Computed values

trigonal SnNi2MnSc2 in P-3m1, no. 164, on the lattice of Sc2MnRu2Sn / MACE-MPA-0 (machine-learned potential) (remark: without LO-TO splitting) / top zone-centre optical mode: 225 cm⁻¹
triclinic Ga2MgTe3Se in P1, no. 1 / PBEsol (remark: without LO-TO splitting) / top zone-centre optical mode: 269 cm⁻¹
Cd2SnZn2Te5 in Imm2 / PBEsol (remark: without LO-TO splitting) / top zone-centre optical mode: 173 cm⁻¹
CdO in I4/m, +3.6% uniaxial strain along [100], other dimensions held / HSE06 (remark: without LO-TO splitting) / top zone-centre optical mode: 529 cm⁻¹ [experiment: unstrained CdO (rocksalt, Fm-3m): highest zone-centre phonon = 262 cm⁻¹ (infrared measurements)]
orthorhombic V3B4 in Immm, no. 71, -1% uniaxial strain along [100] / PET-OMat-S (machine-learned potential) (remark: without LO-TO splitting) / top zone-centre optical mode: 886 cm⁻¹
tetragonal Sn2SiGeO8 in I-4m2, no. 119 / PBEsol (remark: without LO-TO splitting) / top zone-centre optical mode: 946 cm⁻¹
orthorhombic Al4As3Sb in Pmm2, no. 25 / PET-OMAD-S+D3(BJ) (machine-learned potential) (remark: without LO-TO splitting) / top zone-centre optical mode: 375 cm⁻¹
tetragonal Pt2FeMg in P4/mmm, no. 123 / SevenNet-l3i5 (machine-learned potential) (remark: doubtful: it relaxed to a cell whose proportions differ from the given one's by over 8%; without LO-TO splitting) / top zone-centre optical mode: 341 cm⁻¹